We ran HSE06 on Y substituting for Ru in RuO2 (space group Pa-3) (1 in 8) and found that its mean density of states in a window of roughly ±0.4 eV centred on E_F is 0.282 states/eV per atom.
We ran PBEsol on a (11-20) slab of Co2PdNi intermetallic (space group P-6m2) (6.4 Å film) and found that its magnetization M is 1.2 μ_B/atom.
When a (001) slab of CaNiGa2 intermetallic (space group Cmcm) (10.3 Å film) is calculated with r2SCAN, the mean density of states in a window of roughly ±0.2 eV centred on E_F is 0.492 states/eV per atom.
We ran PET-OMAD-S (machine-learned potential) on In substituting for Au in Au (space group Fm-3m) (1 in 27) and found that its ΔE_sub is -0.6 eV.
We ran r²SCAN+rVV10 on Ti replacing Zr in manganese iron zirconium silicide (MnFeZrSi2) (space group I-4m2) (1 in 5) (remark: doubtful: it includes the strain energy of another functional's geometry) and found that its ΔE_sub is 1.0 eV.
When a 2D sheet of cadmium tin sulfide (CdSn2S3) (space group Imm2) (2 layers) is calculated with LDA, the ionisation energy is 4.6 eV.
When Pd replacing Li in ilmenite-type lithium niobate (1 in 8) is calculated with LDA, the total spin moment m_s of the cell is 1 μB and the maximum atom-resolved spin moment is 0.671 μB.
When vanadium replacing Zr in ZrTiZnGa intermetallic (space group I-4m2) (1 in 8) is calculated with r2SCAN, the mean density of states in a window of roughly ±0.4 eV centred on E_F is 0.719 states/eV per atom.
When S replacing Se in SrCuSeF (space group P4/nmm) (1 in 8) is calculated with DD-r²SCANH, the computed maximum bandgap in the neighbourhood of the Fermi energy is 3.141 eV and the computed HOMO-LUMO energy gap ΔE_HL is 3.141 eV. Measurements on SrCuSeF (P4/nmm) find a band gap of 2.8 eV (film, UV-vis-NIR optical transmission).
When a neutral Ir antisite on the Rh site in MgIrRhAl intermetallic (space group F-43m) (32-atom cell, from the pure elements) is calculated with HSE06 (remark: doubtful: it includes the strain energy of another functional's geometry), the E_f is 0.4 eV.
When IrNi5 intermetallic (space group C2/m) is calculated with HSE06, the magnetization M is 0.9 μ_B/atom.
We ran v2-sregTM on a neutral Ge antisite on the Au site (next to 6 Sb) in Au4GeSb3 (space group Pm-3m) (32-atom cell) (remark: doubtful) and found that its mean density of states in a window of roughly ±0.4 eV centred on E_F is 0.478 states/eV per atom.
We ran WC on a (110) slab of Pt3Ni intermetallic (space group Pmmm) (8.8 Å film) and found that its magnetization M is 0.4 μ_B/atom.
We ran r2SCAN on zircon-type scandium vanadate (space group I41/amd) and found that its electron effective mass m* is 1.11 mₑ.
When a (100) slab of CeZn2Al2 intermetallic (space group I4/mmm) (4.2 Å film) is calculated with PBEsol, the average nearest-neighbor distance is 2.622 Å, the separation of the film's two opposite outermost atomic planes is 2.328 Å and the smallest interatomic separation is 2.506 Å.
When Ir4SbAs3S4 (space group R3) is calculated with PBEsol, the E_form is -0.6 eV/atom.
When a (110) slab of Hf3SiC (space group Cmcm) (9.7 Å film) is calculated with BEEF-vdW (remark: doubtful: it includes the strain energy of another functional's geometry), the E_surf is 2.6 J/m².
We ran LDA on AlB2-type scandium diboride and found that its mean density of states in a window of roughly ±0.4 eV centred on E_F is 0.306 states/eV per atom.
We ran r2SCAN on C substituting for N (next to 6 Nb) in HfTa2Nb3N6 (space group P-6m2) (1 in 24) and found that its ΔE_sub is 1.2 eV.
When La2YIn3S6 (space group C2/m) is calculated with SOGGA (remark: doubtful: it includes the strain energy of another functional's geometry), the E_form is -1.3 eV/atom.
When Na replacing Ge in MgAgAs-type TiPtGe (1 in 8) is calculated with r2SCAN, the lattice constant a is 5.981 Å, the avg. dopant–NN distance (4 neighbors) is 2.667 Å and the ΔV_atom/V_atom is 1.695 %.
We ran HSE06 on a thin (11-20)-oriented layer of gadolinium copper oxide (GdCuO2) (about 7 Å thick (on the ordered crystal's own axes), with Co for the outermost Gd) and found that its computed band gap E_g is 1.9 eV.
We ran LDA on Si substituting for C in Nb2GaC MAX phase (space group P63/mmc) (1 in 8) (remark: doubtful: it includes the strain energy of another functional's geometry) and found that its ΔE_sub is 3.3 eV.
We ran PBEsol on Be replacing Ge in thortveitite-type scandium pyrogermanate (1 in 6) and found that its total spin moment m_s of the cell is 2 μB and its maximum atom-resolved spin moment is 0.377 μB.
When MgTaRuIr (space group F-43m) is calculated with r²SCAN+D3(BJ)-ATM+SOC (remark: doubtful: it includes the strain energy of another functional's geometry), the E_form is -0.6 eV/atom.
We ran HSE06 on a (101) slab of Mg4NiCu intermetallic (space group P4/mcc) (6.0 Å film) (remark: doubtful: it includes the strain energy of another functional's geometry) and found that its E_surf is 1.0 J/m².
When the neutral O self-interstitial in hafnium titanium oxide (Hf3TiO8) (space group P-43m) (24-atom cell, from the pure elements) is calculated with PBEsol (remark: doubtful: two programs disagree under PBEsol), the E_f is 2.0 eV.
When a neutral vacant Ba site (site 1 of 2) in lithium barium ruthenium oxide (LiBa3Ru2O9) (space group P-3m1) (30-atom cell, from the pure elements) is calculated with HSE06 (remark: doubtful: it includes the strain energy of another functional's geometry), the E_f is 7.9 eV.
We ran r2SCAN on P replacing N (next to 3 Al and 3 Sc) in scandium indium aluminum nitride (Sc2In2Al3N7) (space group R-3m) (4.76% P) and found that its lattice constant a is 3.130 Å, its lattice parameter c is 53.51 Å, its avg. dopant–NN distance (6 neighbors) is 2.389 Å and its ΔV_atom/V_atom is 3.566 %.
When the neutral Cu self-interstitial in Ag4Cu3 intermetallic (space group R3m) (28-atom cell, Ag-rich) is calculated with r²SCAN+D3(BJ) (remark: doubtful: it includes the strain energy of another functional's geometry), the E_f is 1.3 eV.
When vanadium gallium nitride (V3GaN) (space group Cmcm) is calculated with r²SCAN+SOC, the mean density of states in a window of roughly ±0.4 eV centred on E_F is 0.705 states/eV per atom.
We ran LDA on a 2D sheet of AlPSiS (space group P3m1) (1 layer) and found that its energy of cleavage is 0.1 J/m².